First-principles data

Pt<sub>5</sub>Ga<sub>3</sub> in Pbam; PET-OMat-S (machine-learned potential); G<sub>VRH</sub> 48.52 GPa; VRH Young's modulus 133.6 GPa; polycrystalline Poisson's ratio ν (Hill average) 0.377; longitudinal sound speed in the polycrystalline material 3.906 km s⁻¹; isotropic aggregate V<sub>S</sub> 1.739 km s⁻¹; Debye temperature from elastic wave velocities 235.2 K
WMnAl$_2$O$_8$ in Cmmm, No. 65; PET-OMat-S (machine-learned potential); G<sub>VRH</sub> 122.6 GPa; VRH Young's modulus 303.3 GPa; polycrystalline Poisson's ratio ν (Hill average) 0.237; longitudinal sound speed in the polycrystalline material 7.827 km s⁻¹; isotropic aggregate V<sub>S</sub> 4.597 km s⁻¹; Debye temperature from elastic wave velocities 703.3 K
Ti3TaRu2 in P4/mmm; SevenNet-l3i5 (machine-learned potential); G<sub>VRH</sub> 43.91 GPa; VRH Young's modulus 122.8 GPa; stiffness matrix element C11 289.8 GPa; stiffness matrix element C12 180.3 GPa; stiffness matrix element C13 160.2 GPa; stiffness matrix element C33 246.6 GPa
TaB<sub>2</sub> (tantalum diboride) in I4<sub>1</sub>/amd; PET-MAD-S 1.6 (machine-learned potential); G<sub>VRH</sub> 197.6 GPa; VRH Young's modulus 468.6 GPa; stiffness matrix element C11 471.1 GPa; stiffness matrix element C12 130.2 GPa; stiffness matrix element C13 123.6 GPa; stiffness matrix element C33 542.1 GPa; vs experiment: TaB2 (P6/mmm): shear modulus = 228 GPa (powder), Young's modulus = 550 GPa
W<sub>3</sub>CoNiAl<sub>3</sub> in P-62c; SevenNet-0 (machine-learned potential); G<sub>VRH</sub> 19.18 GPa; VRH Young's modulus 55.51 GPa; largest normal-mode wavenumber at the simulation cell's Brillouin-zone center 344.5 cm⁻¹; ΔE<sub>mix</sub> vs. P-62m W<sub>3</sub>Co<sub>2</sub>Al<sub>3</sub> and P-62m W<sub>3</sub>Ni<sub>2</sub>Al<sub>3</sub> 2.399 meV per atom; polycrystalline Poisson's ratio ν (Hill average) 0.447
Ca<sub>3</sub>Cu<sub>7</sub>ZnAg in R-3m; PET-OMAD-S (machine-learned potential); G<sub>VRH</sub> 30.50 GPa; VRH Young's modulus 80.96 GPa; stiffness matrix element C11 116.6 GPa; stiffness matrix element C12 59.10 GPa; stiffness matrix element C13 52.80 GPa; stiffness matrix element C33 141.4 GPa
Zn3Al4Ga in R-3m; MACE-MPA-0 (machine-learned potential); G<sub>VRH</sub> 15.91 GPa; VRH Young's modulus 44.30 GPa; stiffness matrix element C11 82.83 GPa; stiffness matrix element C12 55.52 GPa; stiffness matrix element C13 63.24 GPa; stiffness matrix element C33 86.59 GPa
IrZnGa in P-62m; PET-OMAD-S (machine-learned potential); G<sub>VRH</sub> 42.15 GPa; VRH Young's modulus 116.6 GPa; stiffness matrix element C11 239.3 GPa; stiffness matrix element C12 172.5 GPa; stiffness matrix element C13 129.1 GPa; stiffness matrix element C33 188.7 GPa
Hf6CuTe2 in P-62m; MACE-MPA-0 (machine-learned potential); G<sub>VRH</sub> 44.27 GPa; VRH Young's modulus 118.4 GPa; stiffness matrix element C11 176.7 GPa; stiffness matrix element C12 100.4 GPa; stiffness matrix element C13 98.47 GPa; stiffness matrix element C33 145.6 GPa
Hg<sub>8</sub>SeTe<sub>7</sub> in P-42m; N12; G<sub>VRH</sub> 14.13 GPa; VRH Young's modulus 37.72 GPa; stiffness matrix element C11 48.77 GPa; stiffness matrix element C12 32.64 GPa; stiffness matrix element C13 32.60 GPa
Yb<sub>4</sub>Ni<sub>8</sub>Sn<sub>3</sub>Pb in P4/mmm; PET-OMat-S (machine-learned potential); G<sub>VRH</sub> 30.04 GPa; VRH Young's modulus 81.61 GPa; largest normal-mode wavenumber at the simulation cell's Brillouin-zone center 160.1 cm⁻¹; polycrystalline Poisson's ratio ν (Hill average) 0.358; longitudinal sound speed in the polycrystalline material 3.607 km s⁻¹; isotropic aggregate V<sub>S</sub> 1.694 km s⁻¹
LuClBr<sub>2</sub> in C2/m; rev-vdW-DF2; G<sub>VRH</sub> 6.53 GPa; VRH Young's modulus 16.61 GPa; largest normal-mode wavenumber at the simulation cell's Brillouin-zone center 248.7 cm⁻¹; polycrystalline Poisson's ratio ν (Hill average) 0.273
Au<sub>5</sub>Ag<sub>2</sub>In<sub>3</sub> in C2/c; MACE-MPA-0 (machine-learned potential); G<sub>VRH</sub> 9.28 GPa; VRH Young's modulus 26.73 GPa; polycrystalline Poisson's ratio ν (Hill average) 0.440; longitudinal sound speed in the polycrystalline material 2.605 km s⁻¹; isotropic aggregate V<sub>S</sub> 0.855 km s⁻¹; Debye temperature from elastic wave velocities 106.4 K
Gd<sub>3</sub>CuO<sub>6</sub> in P-1; DFT-r2SCAN; G<sub>VRH</sub> 58.97 GPa; VRH Young's modulus 154.8 GPa; maximum local spin moment 6.913 μB; polycrystalline Poisson's ratio ν (Hill average) 0.313; longitudinal sound speed in the polycrystalline material 5.255 km s⁻¹; isotropic aggregate V<sub>S</sub> 2.741 km s⁻¹
NiAs-type magnesium telluride in P6<sub>3</sub>/mmc; DFT-PBEsol; G<sub>VRH</sub> 23.29 GPa; VRH Young's modulus 60.46 GPa; stiffness matrix element C11 81.62 GPa; stiffness matrix element C12 37.90 GPa; stiffness matrix element C13 28.54 GPa; stiffness matrix element C33 96.26 GPa
Ba3SrCa2O6 in P-62m; rigid-ion Morse (force field); G<sub>VRH</sub> 33.22 GPa; VRH Young's modulus 86.28 GPa; largest normal-mode wavenumber at the simulation cell's Brillouin-zone center 535.7 cm⁻¹; ΔE<sub>mix</sub> vs. P-6m2 BaSrO<sub>2</sub> and P-6m2 BaCaO<sub>2</sub> 6.701 meV per atom; polycrystalline Poisson's ratio ν (Hill average) 0.298; longitudinal sound speed in the polycrystalline material 4.659 km s⁻¹